Calculated properties

[DFT (r2SCAN)] FeCuGe (space group Cmcm): magnetic moment = 0.0 μB/atom
[MACE-MPA-0 (machine-learned potential)] W-Ni compound WNi7 (space group #139): bulk modulus = 209 GPa
[hybrid DFT (HSE06)] Hf2Cu2AlSiAs2 (space group #115): lowest optical phonon at the zone centre (negative if imaginary) = 79.74 cm⁻¹
[PET-MAD-S 1.6 (machine-learned potential)] InTiPt6 (space group P4/mmm): volume = 16 Å³/atom
[DFT (r2SCAN)] gold copper bromide (AuCuBr6) (space group #148): density = 5.701 g/cm³, mean distance to the nearest neighbour = 2.542 Å, lattice constant a = 6.578 Å, lattice constant c = 17.25 Å, mean distance from the Br site to its 2 nearest neighbours = 2.556 Å
[LDA (VWN)] SrCaFePbO6 (space group #216): magnetic moment = 0.3 μB/atom
[WC] hafnium niobium titanium oxide (HfNb2TiO8) (space group #10) (remark: doubtful: it includes the strain energy of another functional's geometry): formation energy = -2.9 eV/atom
[MACE-MPA-0 (machine-learned potential)] Co7Ag (space group Fmm2), +2% biaxial strain in the (001) plane: energy relative to the unstrained cell = 8.524 meV/atom, mean in-plane stress, positive in tension = 5.599 GPa
[TASK] Mn2AlB2 MAB phase (space group Cmmm), +2.4% biaxial strain in the (001) plane: density of states within about 0.2 eV of the Fermi level = 0.454 states/eV per atom, spin polarisation near the Fermi level = -50.87 %, largest spin moment on one atom = 2.691 μB [observed: unstrained Mn2AlB2 (Cmmm): ordered moment = 0.71 μB (for Mn, 1.6 K, neutron powder diffraction)]
[PBEsol+DMFT] W-Co compound WCo (space group #51): largest lasting moment of a d shell in the paramagnet = 0.168 μB, largest instantaneous moment of a d shell = 1.465 μB, mass enhancement of the quasiparticles = 1.238
[DD-r2SCANH] cesium uranium oxide (Cs2UO4) (space group #65), +3% [100] uniaxial strain, lateral dimensions fixed (remark: doubtful: the step to a band edge, which was taken from another method's bands, may not hold here): calculated band gap = 5.9 eV
[DFT (r2SCAN)] La2PdPtGe2N2 (space group #115), +1.6% [110] uniaxial strain, lateral dimensions fixed: mean distance to the nearest neighbour = 2.157 Å, shortest distance from Ge to its first shell of neighbours = 1.892 Å, longest distance from Ge to its first shell of neighbours = 1.892 Å
[DFT (LDA)] C6H8B2Te4 (space group #2) (remark: doubtful: it includes the strain energy of another functional's geometry): formation energy = 0.2 eV/atom
[DFT-PBEsol] ZnN2O6 (space group Pa-3), -2.4% uniaxial strain along [110], other dimensions held: hole mass (harmonic mean over directions) = 3.328 m_e, energy relative to the unstrained cell = 2.124 meV/atom, uniaxial stress, positive in tension = -1.750 GPa
[DFT-PBEsol] lanthanum nickel nitride (La3Ni2N6) (space group #139), with the lattice vectors of La3Ni2O6: density of states within about 0.4 eV of the Fermi level = 0.977 states/eV per atom
[GFN1-xTB (tight binding)] InN (space group F-43m): volume = 17 Å³/atom [observed: InN (P63mc): volume = 15.39 Å³/atom (diffraction)]
[r2SCAN+D3(BJ)] VTe3 (space group Cmcm), at 1 GPa: longest distance from V to its first shell of neighbours = 2.900 Å, change in volume = -2.261 %
[hybrid DFT (HSE06)] ZnPbSeTe (space group #156), with the lattice vectors of ZnHgSeTe: calculated smallest direct gap = 0.918 eV
[PBEsol+D3(BJ)] strontium copper germanide (SrCu4Ge3) (space group #123) (remark: doubtful: it includes the strain energy of another functional's geometry): formation energy = -0.2 eV/atom
[DFT-PBEsol] lanthanum nickel antimonide (LaNiSb2) (space group #129): density of states within about 0.2 eV of the Fermi level = 0.651 states/eV per atom
[HSE12s] magnesium vanadium oxide (MgV5O12) (space group #5), -1% uniaxial strain parallel to [100]: calculated band gap = 1.7 eV
[DFT-PBEsol] BaSrPb (space group P4/nmm): elastic constant C44 = 9.94 GPa, Poisson's ratio (Hill average) = 0.268, longitudinal speed of sound in a polycrystal = 2.604 km/s, transverse speed of sound in a polycrystal = 1.466 km/s, elastic Debye temperature = 140.0 K
[r2SCAN+D3(BJ)] Hf2Zr3Se4Te6 (space group #8): density of states within about 0.4 eV of the Fermi level = 0.205 states/eV per atom
[hybrid DFT (HSE06)] V3Te2Se2 (space group #12), collinear AFM, moments changing sign from one (010) plane to the next: calculated band gap = 0.0 eV